ScTa6Nb2 [P-3m1, #164] by r2SCAN (remark: doubtful) → density of states within about 0.2 eV of the Fermi level 1.128 states/eV per atom
Sr3V2O8 [C2], -1.6% biaxial strain in the (001) plane by SOGGA11 (remark: doubtful) → electron effective mass 2.47 electron masses
IrCo8 [I4/mmm] by r2SCAN-L → density of states within about 0.2 eV of the Fermi level 1.108 states/eV per atom, spin polarisation near the Fermi level -61.23 %, largest spin moment on one atom 1.725 μB
SnS (stannous sulfide) [Imm2, #44] by vdW-DF3-opt1 → volume 24.2 Å³ per atom; vs observed: SnS (Pnma): volume 24.19 Å³/atom (diffraction)
Fe2Co5Ni5 [C2/m], -0.5% biaxial strain in the (010) plane by EAM (force field) → energy relative to the unstrained cell 0.250 meV/atom, mean in-plane stress, positive in tension -0.817 GPa
RhAl2Cu2 [P4/m, #83], (001) plane strained biaxially by -1.5%, remaining dimensions unchanged by PBEsol → computed band gap 0.00 eV
Mg2LaAu2Ga2 [R-3m], on the lattice of Mg2HfAu2Ga2 by r2SCAN → density of states within about 0.2 eV of the Fermi level 0.523 states/eV per atom
Zr4GaSi [I422, #97] by PET-OMAD-S (machine-learned potential) (remark: without LO-TO splitting) → highest zone-center phonon 310 cm⁻¹
LiTaO2 [P63/mmc, #194] by PBEsol (remark: without LO-TO splitting) → highest zone-center phonon 682 cm⁻¹
MgCd2ZnSe4 [P1, #1] by TM → electron effective mass 0.12 electron masses
SrCd2F6 [C2/m, #12] by PBEsol → computed smallest direct gap 4.038 eV
FePt [R-3m] by RPA@PBEsol (remark: doubtful: it includes the strain energy of another functional's geometry) → energy relative to the P4/mmm structure 100.1 meV/atom